Calculated properties

* orthorhombic AgInSe2: HSE volume per atom 28.3 A^3/atom; vs measured: AgInSe2 (I-42d): volume = 27.00 Å³/atom (diffraction)
* Ni2Al3 in I4/mmm: HISS volume per atom 12.4 A^3/atom
* monoclinic Rb2CuAgZn2S4 in C2/m: GGA-PBEsol volume per atom 23.3 A^3/atom
* monoclinic Rh2AsBi in P2_1/c: r²SCAN volume per atom 18.5 A^3/atom
* monoclinic Sb3As5Te6 in Pm: MACE-MPA-0 (machine-learned potential) volume per atom 28.8 A^3/atom
* trigonal HfZrSi2C4 in P3m1: SCAN+rVV10 volume per atom 13.1 A^3/atom
* rhombohedral Mg-Sc-Au-In compound MgSc2Au4In in R-3m: PET-OMAD-S (machine-learned potential) volume per atom 18.3 A^3/atom
* monoclinic lanthanum yttrium indium selenide (LaY2In3Se6) in C2/m: HSE volume per atom 29.7 A^3/atom
* tetragonal Nb-W-Mo compound Nb3W2Mo in P4mm: GGA-PBEsol volume per atom 16.4 A^3/atom
* YLuCu4O8 in I-4: MACE-MPA-0 (machine-learned potential) volume per atom 11.0 A^3/atom
* zinc-blende BP: GFN1-xTB (tight binding) volume per atom 12.0 A^3/atom; vs measured: volume = 11.77 Å³/atom (diffraction)
* monoclinic hafnium molybdenum silicide (Hf2Mo3Si4) in P2_1/c: r2SCAN+SOC volume per atom 15.4 A^3/atom
* dolerophanite (Cu2SO5): PET-OMat-S (machine-learned potential) volume per atom 12.5 A^3/atom; vs measured: volume = 11.94 Å³/atom (diffraction)
* MgMnZn4Se6 in P-6: GGA-PBEsol volume per atom 22.4 A^3/atom
* orthorhombic Pt-Cu compound PtCu3 in Fmmm: rev-vdW-DF2 volume per atom 12.7 A^3/atom
* tetragonal PbTiO3 in P4mm: mBEEF (remark: doubtful: it relaxed to a cell whose proportions differ from the given one's by over 8%) volume per atom 14.0 A^3/atom; vs measured: volume = 12.63 Å³/atom (diffraction)